Calculated properties

Compound & Symmetry & Case & Functional & Remark & Result & experimental value \\
\hline
glassy Al–Hf–O (25 at.% Al, 12.5 at.% Hf and 62.5 at.% O) & - & substitutional Cr on the Al site (Cr_Al), mean over sites & r2SCAN & the same calculation in HSE06 failed its lab check; a learned potential made the glass & (3+/1+) defect level above the top of the valence band 0.33 eV & - \\
Ba2LaTaO6 & C2/m, no. 12 & substitutional Gd on the La site (Gd_La), in the growth that favours it most & r2SCAN with HSE06 band edges & further charges may be stable & defect formation energy at mid-gap 0.15 eV & - \\
Cu3Ta7O19 & P63/m, no. 176 & hole carriers & r2SCAN + spin-orbit coupling & The undoped crystal's own electrons and holes change the coefficient by 10 μV/K or more up to 10¹⁸ per cm³ at 900 K, and the second set's often at heavier doping and lower temperature too. Those values hang on the gap, and on giving electrons and holes the same relaxation time. r2SCAN usually makes a gap too narrow. In the DFT code and without spin-orbit coupling, HSE06 gives these bands a gap of 2.45 eV & maximum PF/τ at 300 K 8.5 ×10¹⁰ W/(m K² s); maximum PF/τ at 600 K 13 ×10¹⁰ W/(m K² s); maximum PF/τ at 900 K 15 ×10¹⁰ W/(m K² s) & - \\
Co3Ir & Pmmn, no. 59 & - & r2SCAN + spin-orbit coupling & - & m_orb(Ir) for M ∥ a 0.107 μ_B; orbital magnetic moment of iridium with spins along the b axis 0.102 μ_B & - \\
delafossite CuTaN2 & - & - & GW (G0W0 from r2SCAN) & - & calculated direct band gap 1.49 eV; calculated E_g^SOC 1.15 eV; calculated minimum direct band gap with spin-orbit coupling 1.47 eV & optical gap = 1.5 eV (powder, diffuse reflectance) \\
CaP2 & P21/c, no. 14 & - & r2SCAN + spin-orbit coupling & The undoped crystal's own electrons and holes change the coefficient by 10 μV/K or more up to 10¹⁸ per cm³ at 900 K, and the second set's often at heavier doping and lower temperature too. Those values hang on the gap, and on giving electrons and holes the same relaxation time. r2SCAN usually makes a gap too narrow. HSE06 gives these bands a gap of 1.52 eV & thermopower S (undoped, best-conducting direction, 600 K) 187 μV K⁻¹; thermopower S (undoped, best-conducting direction, 900 K) 99 μV K⁻¹; undoped Seebeck coefficient along the second-best conducting direction at 600 K 208 μV K⁻¹; intrinsic Seebeck coefficient along the least conductive principal axis at 600 K -431 μV K⁻¹; intrinsic Seebeck coefficient along the least conductive principal axis at 900 K -298 μV K⁻¹ & - \\
layered perovskite Ca3Ti2O7(100) deposited on tetragonal AlGaAs2(001) [zincblende (100)] & - & - & r2SCAN+rVV10 & - & work of separation per unit area 1.56 J/m²; interface dipole barrier -2.94 eV & - \\
alpha-Al2O3 & R-3c, no. 167 & Hf–Cl defect pair (Hf_Al–Cl_O) & r2SCAN & - & minimum energy found with respect to the nearest pair for charge +2 and defect–defect distance 3.22 Å -0.25 eV; minimum energy found with respect to the nearest pair for charge +2 and defect–defect distance 3.43 Å -0.23 eV; minimum energy found with respect to the nearest pair for charge +2 and defect–defect distance 3.56 Å -0.11 eV; minimum energy found with respect to the nearest pair for charge +2 and defect–defect distance 3.86 Å -0.06 eV; minimum energy found with respect to the nearest pair for charge +2 and defect–defect distance 4.16 Å -0.05 eV; minimum energy found with respect to the nearest pair for charge +2 and defect–defect distance 4.33 Å -0.08 eV & - \\
YCo3O6 & C2/m, no. 12 & hole carriers & HSE06 + spin-orbit coupling & - & thermopower S with 1e+18 carriers/cm³ at 600 K 814 μV K⁻¹; thermopower S with 1e+19 carriers/cm³ at 600 K 615 μV K⁻¹; thermopower S with 1e+20 carriers/cm³ at 600 K 417 μV K⁻¹; thermopower S with 1e+21 carriers/cm³ at 600 K 220 μV K⁻¹ & - \\
Sr5Ta4O15 & P-3c1, no. 165 & n-type carriers & HSE06 + spin-orbit coupling & - & maximum PF/τ at 300 K with a Seebeck coefficient of at least 100 μV/K in magnitude 4.1 ×10¹⁰ W/(m K² s) & - \\
BiCoF6 & P-1, no. 2 & - & r2SCAN+U & - & Co–F nearest-neighbor distance 1.84 Å; Bi–F nearest-neighbor distance 2.20 Å & - \\
Hf8Si & I4/mmm, no. 139 & - & r2SCAN & - & energy of the lowest plasmon mode 17.01 eV; spectral width of the hyperbolic regime 0.00 eV & - \\
V2O5 & Cc, no. 9 & substitutional Er on the vanadium site (Er_V), site 4a at 0 0.13 0 & r2SCAN with HSE06 band edges & 4f levels left out & (4+/3+) defect level above the top of the valence band 0.81 eV; (4+/3+) defect level below the bottom of the conduction band 2.16 eV & - \\
TaN/InGaAs2(001) Schottky contact & - & - & r2SCAN & - & interfacial energy 0.86 J/m² & - \\
KAgHgBr6 & P1, no. 1 & - & r2SCAN+rVV10 & - & electric field gradient V_zz at Hg -45.2 ×10²¹ V/m²; η_Q(Hg) 0.32; Hg NQCC (absolute value) 423 MHz; maximum mercury nuclear quadrupole resonance (NQR) frequency 215 MHz & - \\
IrAg2Ga8 & C2/m, no. 12 & 193Ir Mössbauer spectrum & r2SCAN & - & Ir Mössbauer ΔE_Q -1.51 mm/s; electric field gradient V_zz at Ir -9.61 ×10²¹ V/m²; η_Q(Ir) 0.31 & - \\
RbNdTe2 & R-3m, no. 166 & - & r2SCAN + spin-orbit coupling & - & Seebeck coefficient along a at zero doping and T = 600 K 66 μV K⁻¹; Seebeck coefficient along c at zero doping and T = 600 K -747 μV K⁻¹ & - \\
SrIrCuSi2 & I-4m2, no. 119 & - & r2SCAN & - & electric field gradient V_zz at Ir -13.7 ×10²¹ V/m²; η_Q(Ir) 0.00 & - \\
CaMn5O7 & P21/m, no. 11 & - & r2SCAN+U & - & pressure coefficient of the band gap dE_g/dP -35.9 meV/GPa; calculated ∂E_g/∂(ln V) 4.52 eV; calculated direct-gap volume deformation potential a_V 4.52 eV; logarithmic volume derivative of the magnetic moment 0.11; B 126 GPa & - \\
AuSb3 & Cmmm, no. 65 & - & r2SCAN+rVV10 & - & electric field gradient V_zz at Au -4.08 ×10²¹ V/m²; η_Q(Au) 0.91; Au NQCC (absolute value) 54.0 MHz; maximum gold nuclear quadrupole resonance (NQR) frequency 30.5 MHz & - \\
Co2FeO4 & P4122, no. 91 & - & r2SCAN+U & - & magnetic polarization J 0.33 T & Co2FeO4 (spinel, Fd-3m): saturation moment per atom = 0.143 μB \\
cubic Rb2SnCl6(111)/cubic PbS(111) junction & - & - & r2SCAN+rVV10 with HSE06 band edges & this method missed its lab check & conduction band step from PbS to Rb2SnCl6 -0.18 eV & - \\
Sc4Co3Ni & P4/mmm, no. 123 & - & r2SCAN + spin-orbit coupling & - & local orbital moment on Sc for spin quantisation along the c axis -0.008 μ_B; m_orb(Sc) for M ∥ a -0.008 μ_B & - \\
La6IrI10 & P-1, no. 2 & - & r2SCAN+rVV10 & - & formation energy from the elements -1.58 eV per atom & - \\
Ca4Ti3O10 & Pbca & holes & HSE06 & The holes are so heavy that they may hop rather than move in bands, which the calculation assumes & maximum PF/τ at 300 K 17 ×10¹⁰ W/(m K² s); maximum PF/τ at 600 K 23 ×10¹⁰ W/(m K² s); maximum PF/τ at 900 K 24 ×10¹⁰ W/(m K² s) & - \\
Sr2CaBN3 & P4/mmm, no. 123 & substitutional O on the N site (O_N), site 1a at 0 0 0, in the growth that favours it most & r2SCAN with HSE06 band edges & further charges may be stable & E_f(q = 0, E_F = E_VBM) 0.73 eV & - \\
Ba3Sr2Si2N6 & C2/c, no. 15 & n-type carriers & HSE06 + spin-orbit coupling & - & thermopower S with 1e+21 carriers/cm³ at 600 K -40 μV K⁻¹ & - \\
ZrS3 & Cmcm, no. 63 & - & r2SCAN + spin-orbit coupling & The undoped crystal's own electrons and holes change the coefficient by 10 μV/K or more up to 10¹⁸ per cm³ at 900 K, and the second set's often at heavier doping and lower temperature too. Those values hang on the gap, and on giving electrons and holes the same relaxation time. r2SCAN usually makes a gap too narrow. HSE06 gives these bands a gap of 1.82 eV & intrinsic σ/τ at 600 K 3.3e-05 ×10¹⁸ per Ω m s & - \\
Sc11Nb3O24 & P1, no. 1 & substitutional Mg on the Sc site (Mg_Sc), site 1a at 0.3 0.64 0.83, in the growth that favours it most & r2SCAN with HSE06 band edges & - & defect formation energy at mid-gap 0.28 eV & - \\
tetragonal TiAl3(101) deposited on tetragonal Zr2Si(211) & - & - & r2SCAN+rVV10 & the work of separation and contact potential missed their lab checks & Φ(TiAl3) − Φ(Zr2Si) 0.17 eV & - \\
CsNaFeO3 & Cmcm, no. 63 & - & r2SCAN+U shifted to the HSE06 gap & - & direct absorption coefficient at 589 nm 8.1 per μm & - \\
ScFe2Ge2 & I4/mmm & - & r2SCAN + spin-orbit coupling & - & MAE/V -0.44 MJ/m³; anisotropy energy E_ani -0.11 meV per magnetic atom & - \\